Pd9Au2Zn intermetallic (space group P4/mmm), N_i^{0} defect, 24-atom simulation cell, with respect to the elemental phases
functional: OFR2
remark: doubtful: it includes the strain energy of another functional's geometry
formation energy: 0.85 eV

Ti3Ni3Ge2Si(10-10) surface (space group P-62m), 10.7 Å thick film
functional: HSE
density of states within about 0.2 eV of the Fermi energy: 0.416 states/eV per atom

Cu3SbSe4 (space group I-42m), Mg_Sb defect, substitution level 1/4
functional: r²SCAN
density of states within about 0.4 eV of the Fermi energy: 0.464 states/eV per atom

CoAgAl2 intermetallic (space group P-3m1)
functional: HSE
remark: doubtful: it includes the strain energy of another functional's geometry
ΔEf: -0.17 eV/atom

InAlGa2P3As (space group Pm)
functional: evGW0@PBEsol
computed bandgap: 1.86 eV

Li2SnF6 (lithium tin fluoride) (space group P42/mnm)
functional: r²SCAN
V/N: 11.1 Å³ per atom

Ca3Cu2Al7 intermetallic (space group C2/m), (100)-oriented surface, 4.5 Å thick film
functional: HSE
computed bandgap: 0.00 eV

TaWS4 (space group R3m), As substituting for S (site 4 of 4), 1 in 16
functional: rVV10
density of states within about 0.4 eV of the Fermi energy: 0.374 states/eV per atom

V6Pd3Ni2Ag (space group C2/m)
functional: GGA-PBEsol
density of states within about 0.4 eV of the Fermi energy: 0.999 states/eV per atom
Hill shear modulus: 91.41 GPa
E_Hill: 239.9 GPa
max. Γ phonon freq. (computed cell): 295.8 cm^-1
ΔE_mix vs. P4/mmm V2PdAg and P4/mmm V2PdNi: 13.65 meV atom⁻¹
ν (Hill average): 0.312

MnPt2Ni9, (0001) film, about 12 Å thick ({111} on the underlying cubic axes), with Pd for the outermost Ni
functional: HSE
net spin moment: 0.90 Bohr magnetons per atom

ScAu2Zn intermetallic (space group Fm-3m), Y_Sc defect, substitution level 1/8
functional: LDA+SOC
substitution energy: 0.11 eV

Sc2Co3Al intermetallic (space group R-3m), Si_Al defect, substitution level 1/4
functional: GGA-PBEsol
substitution energy: -1.27 eV

La2CoSi (lanthanum cobalt silicide) (space group R3m), (11-20)-oriented surface, 10.1 Å thick film
functional: HSE
density of states within about 0.2 eV of the Fermi energy: 0.445 states/eV per atom

MgB2F8 (space group C2/m)
functional: DFT-LDA
remark: doubtful
directionally averaged hole effective mass (harmonic mean): 8.611 m0

BaCaMg intermetallic (space group C2/m), Zr_Ca defect, substitution level 1/12
functional: GGA-PBEsol
density of states within about 0.4 eV of the Fermi energy: 1.279 states/eV per atom

Zr8NO3 (space group C2/m)
functional: HSE
density of states within about 0.4 eV of the Fermi energy: 0.271 states/eV per atom

MgHg2Se3 (magnesium mercury selenide) (space group Imm2)
functional: GW (G₀W₀@r2SCAN)
computed bandgap: 0.92 eV

NbMoCo8Al2 intermetallic (space group P3m1), Mo_Al^{0} defect (next to 3 Al, 12 Co and 1 Mo), 36-atom supercell
functional: r²SCAN
average displacement of first-nearest-neighbor atoms away from the defect site: 0.003 Å
maximum displacement of a host atom from its unrelaxed position: 0.054 Å

Ni3Fe intermetallic (space group Cm), O_i^{0} defect, 32-atom supercell
functional: GGA-PBEsol
density of states within about 0.4 eV of the Fermi energy: 1.088 states/eV per atom
spin polarization near the Fermi level: -53.62 %
net μ_spin per cell: 35.59 Bohr magnetons
maximum spin magnetic moment on a single atom: 2.686 Bohr magnetons

MgHf3Pt2 intermetallic (space group Pmc21), (010)-oriented surface, 8.0 Å thick film
functional: MS1
remark: doubtful: it includes the strain energy of another functional's geometry
surface energy σ: 1.64 J/m2

rhombohedral BiAlO3
functional: evGW0@r2SCAN
computed largest energy gap near the Fermi level: 4.009 eV
computed HOMO-LUMO energy gap ΔEHL: 4.009 eV

CaTaNbRu3 (space group I4/mmm)
functional: r²SCAN
B0: 142 GPa

TaO (tantalum oxide) (space group Pm-3m), (110)-oriented surface, 12.8 Å thick film
functional: AM05
E_vac − EF: 2.92 eV

NiNb2S4Se2 (space group C2/m)
functional: HSE06+D3(BJ)
remark: doubtful: it includes the strain energy of another functional's geometry
ΔEf: -0.97 eV/atom

Cs2HgClBr3 (space group Immm)
functional: PBEsol+D3(BJ)
orientationally averaged electronic relative permittivity εr,∞: 3.592
directionally averaged long-wavelength refractive index: 1.895

Zr2PdNi3In2 (space group P-4m2), neutral Zr-on-In antisite, 32-atom cell, from the pure elements
functional: PET-OMat-S (machine-learned potential)
formation energy: 0.11 eV

CaNi2O5 (calcium nickel oxide) (space group Pmmn)
functional: r2SCAN+rVV10
net spin moment: 0.26 Bohr magnetons per atom

Ca3Pd2Au7 intermetallic (space group C2/m), (100)-oriented surface, 9.0 Å thick film
functional: HSE
density of states within about 0.2 eV of the Fermi energy: 0.263 states/eV per atom

IrSnS4 (iridium tin sulfide) (space group C2/m), isolated sheet, 2L
functional: HSE06+D3(BJ)
computed bandgap: 0.00 eV

Fe4Ni5 (space group I4/mmm)
functional: EAM (force field)
V/N: 10.5 Å³ per atom

MgZn3O4 (space group Cmmm), neutral Zn-on-Mg antisite, 32-atom cell
functional: HSE
computed largest energy gap near the Fermi level: 3.001 eV
computed HOMO-LUMO energy gap ΔEHL: 3.001 eV
experimental value: MgZn3O4 (alloy, P63mc): band gap = 3.83 eV (film, optical absorption)

Ti3Co2Ga3 (space group P-62m), (10-10) surface, 11.4 Å film
functional: PBEsol+DMFT
long-time d-shell moment in the paramagnet (maximum over sites): 0.188 Bohr magnetons
largest instantaneous d-shell magnetic moment: 1.643 Bohr magnetons
quasiparticle mass enhancement: 1.249